Computed values

formula; space group; system; functional; remark; result; expt.
BN; P-6m2; -3% uniaxial strain along [1-100]; rVV10; -; "E(ε) − E(0) 21.78 meV atom⁻¹; uniaxial stress (+ tensile, − compressive) -25.89 GPa"; -
Sr2BeSb2; Cmc2_1; -; PET-OMat-S (machine-learned potential); -; bulk modulus 32 GPa; -
Cs2OsO2F4; C2/m; under uniaxial strain of +2.4% in the [001] direction, other dimensions fixed; DFT (PBEsol); doubtful; static dielectric constant 9.3; -
TaCo5; Cmmm; same cell size and shape as TaRh5; DFT (PBEsol); -; softest optical mode frequency at q = 0 (negative if unstable) 79.96 cm⁻¹; -
Mg4ZnS2Se3; Imm2; -; DFT (PBEsol); -; softest optical mode frequency at q = 0 (negative if unstable) 48.64 cm⁻¹; -
MgHg3O4; P-43m; -; DFT (r2SCAN); -; "ρ_calc 8.934 g cm⁻³; avg. NN distance rNN 2.081 angstrom; unit-cell parameter a 5.043 angstrom; average distance from the Hg site to its 4 nearest neighbors 2.263 angstrom"; -
MgLuAlO4; Imma; uniaxially strained by +2% along [010]; DFT (r2SCAN); -; computed band gap Eg 3.66 eV; -
PdSe2; P2_1/c; (001) plane strained biaxially by -2%; rVV10; without LO-TO splitting; highest-frequency Γ mode without LO–TO splitting 233 cm⁻¹; unstrained PdSe2 (orthorhombic puckered pentagonal layered, Pbca): highest zone-centre phonon = 271.5 cm⁻¹ (300 K, Raman)
Ti3Te5Se; R3; -; rVV10; without LO-TO splitting; highest-frequency Γ mode without LO–TO splitting 256 cm⁻¹; -
NbN; Cm; same cell size and shape as WN; DFT (PBEsol); -; "e-ph coupling constant 0.289; electron mean free path at 300 K 7.479 nm"; unstrained NbN (Fm-3m): electron–phonon coupling constant = 0.906 (by McMillan's formula)
LaZnPO; R-3m; uniaxially strained by -4.5% along [11-20]; HSE03; -; "computed lowest direct bandgap 1.721 eV; E(ε) − E(0) 18.47 meV atom⁻¹; uniaxial stress (+ tensile, − compressive) -7.117 GPa"; unstrained LaZnPO (P4/nmm): band gap = 1.5 eV (approximate)
BaSrAgBi; F-43m; (111) plane strained biaxially by +4.5%; DFT (r2SCAN); -; softest optical mode frequency at q = 0 (negative if unstable) 36.84 cm⁻¹; -
AlB2N3; Imm2; -; DFT (r2SCAN); -; "softest optical mode frequency at q = 0 (negative if unstable) 367.7 cm⁻¹; average lattice thermal conductivity at 300 K 144.7 W m-1 K-1; average lattice thermal conductivity of the isotopically pure crystal at 300 K 154.1 W m-1 K-1"; -
In2NAs; Pmc21; -; DFT (r2SCAN); -; "ρ_calc 6.233 g cm⁻³; avg. NN distance rNN 2.299 angstrom; unit-cell parameter a 3.907 angstrom; b-axis length 6.791 angstrom; c-axis length 6.397 angstrom; average distance from the As site to its 4 nearest neighbors 2.610 angstrom"; -
AuAgS4; P2/c; -; DFT (PBEsol); -; bulk modulus 46 GPa; -
La2ZnSi; Pmc2_1; -; hybrid DFT (HSE06); -; computed band gap Eg 0.00 eV; -